First-principles data

With LDA, we obtain for Ga2In2Se3Te (P3m1, no. 156) an average volume per atom of 28 Å3/atom. Calculations on Se5V2 (I4/mmm, no. 139) (at 3 GPa) with GGA-PBEsol yield an average volume per atom of 31 Å3/atom. With GFN1-xTB (tight binding), we obtain for NbS2 (P-3m1, no. 164) (at 8 GPa) an average volume per atom of 14 Å3/atom. Calculations on Fe2Mn2N (Cmmm, no. 65) with GGA-PBEsol yield an average volume per atom of 10 Å3/atom. Calculations on Cd2Mg (Fd-3m, no. 227) with LDA yield an average volume per atom of 20 Å3/atom. Calculations on Cu5Gd (P6/mmm, no. 191) (+1% uniaxial strain along [11-20]) with GGA-PBEsol yield an average volume per atom of 14 Å3/atom. Experiment gives unstrained Cu5Gd (P6/mmm) a volume of 14.96 Å³/atom (diffraction). Calculations on GeBiGa3Te7 (P3m1) with r2SCAN+rVV10 yield an average volume per atom of 29 Å3/atom. Calculations on β-brass (CuZn) with r²SCAN yield an average volume per atom of 13 Å3/atom. Experiment gives CuZn (Pm-3m) a volume of 12.77 Å³/atom (diffraction).